Compound & Space group & Case & Functional & Remark & Result & experiment \\
\hline
CdZn2Te3 & Cc & (001)-plane biaxial strain: +0.75% & r²SCAN & - & longest distance from Te to its first shell of neighbours 2.841 Å; strain normal to the (001) plane -0.493 % & - \\
YRh2Sn & I4/mmm & +3% shear, axes [110] and [001] & HSE & - & computed band gap 0.00 eV & - \\
Ga4B3As7 & R3m & - & MS1 & doubtful: it includes the strain energy of another functional's geometry & formation energy -0.04 eV/atom & - \\
Zr2Sn3S7Se3 & P3m1 & - & r2SCAN+D3(BJ) & - & elastic constant C13 10.51 GPa; elastic constant C33 31.33 GPa; elastic constant C44 9.73 GPa; Poisson's ratio (Hill average) 0.232 & - \\
wurtzite-kesterite Ag2ZnSiS4 & - & (010)-plane biaxial strain: +3% & r2SCAN+D3(BJ)-ATM & - & energy relative to the unstrained cell 10.88 meV/atom; mean in-plane stress, positive in tension 2.823 GPa & - \\
Te & P41 & - & rVV10 & - & lowest optical phonon at the zone centre (negative if imaginary) 42.00 cm⁻¹ & - \\
In2SeI4 & I4/mmm & - & HSE & - & computed smallest direct gap 1.968 eV & - \\
CsLaTe2 & R3m & - & HSE & - & computed band gap 2.37 eV & - \\
Sc3AlGeO8 & Cm & - & r²SCAN & - & density 4.103 g/cm³; mean distance to the nearest neighbour 1.929 Å; lattice constant b 3.019 Å; lattice constant c 9.888 Å; β of the conventional cell 123.3 °; mean distance from Al to its 4 nearest neighbours 1.926 Å & - \\
Cs3KI4 & Cmmm & - & LDA & - & elastic Debye temperature 122.0 K & - \\
AgNiP & F-43m & - & GGA-PBEsol & - & volume 14.6 Å³/atom & - \\
ZrIn3 & I4/mmm & (001) biaxial strain, ε_∥ = +2.4%, ε_⊥ = 0 & PET-MAD-S 1.6 (machine-learned potential) & without LO-TO splitting & highest zone-center phonon 165 cm-1 & - \\
V6B3C & Amm2 & - & HSE & - & lowest optical phonon at the zone centre (negative if imaginary) 246.6 cm⁻¹ & - \\
cubic boron phosphide & - & (110)-plane biaxial strain: -1% & PET-OMat-S (machine-learned potential) & - & mean lattice thermal conductivity at 300 K 454.1 W/(m K); mean lattice thermal conductivity at 300 K with a single isotope of each element 509.8 W/(m K) & unstrained BP (F-43m): thermal conductivity 540 W/(m K) \\
FeCd2Ag & P4/mmm & +3% biaxial strain in the (001) plane & PBEsol+SOC & - & magnetic moment 0.62 μB/atom & - \\
Zr3S2Se4 & R3 & -1% uniaxial strain along [0001] & r2SCAN+D3(BJ) & without LO-TO splitting & highest zone-center phonon 306 cm-1 & - \\
ilmenite-type zinc metastannate & - & (0001)-plane biaxial strain: +3% & HSE & - & computed band gap 2.93 eV & unstrained ZnSnO3 (R-3): optical gap 3.7 eV (at an unstated temperature, by optical absorption) \\
pyrochlore Lu2V2O7 & Fd-3m & uniaxial strain ε = -2.4% along [110] & r²SCAN & - & density of states within about 0.4 eV of the Fermi level 0.208 states/eV per atom; spin polarisation near the Fermi level 99.96 %; largest spin moment on one atom 0.881 μB; energy relative to the unstrained cell 5.143 meV/atom; uniaxial stress, positive in tension -6.364 GPa & unstrained Lu2V2O7 (Fd-3m): ordered moment 0.95 μB (powder, for V, 5 K, SQUID saturation moment per V) \\
TiCu2 & P4/nmm & - & OFR2 & - & density of states within about 0.2 eV of the Fermi level 0.509 states/eV per atom & - \\
dizirconium carbide & P-3m1 & - & HSE & - & lowest optical phonon at the zone centre (negative if imaginary) 180.9 cm⁻¹ & - \\
FeCo2Mg4 & I4/mmm & on the lattice of FeCo2Al4 & PBEsol+SOC & - & density of states within about 0.2 eV of the Fermi level 1.006 states/eV per atom; largest spin moment on one atom 1.642 μB; largest orbital moment on one atom, in size 0.098 μB & - \\
cadmium telluride & R3m & - & mBEEF & - & volume 35.4 Å³/atom & CdTe (F-43m): volume 34.01 Å³/atom (diffraction) \\
Cu2HgSnS2Te2 & C2 & - & GGA-PBEsol & - & transverse speed of sound in a polycrystal 1.836 km/s; elastic Debye temperature 210.4 K & - \\
SrAsH & P21/m & -1.6% biaxial strain in the (010) plane & HSE & - & computed smallest direct gap 1.303 eV; energy relative to the unstrained cell 2.514 meV/atom; mean in-plane stress, positive in tension -1.154 GPa & - \\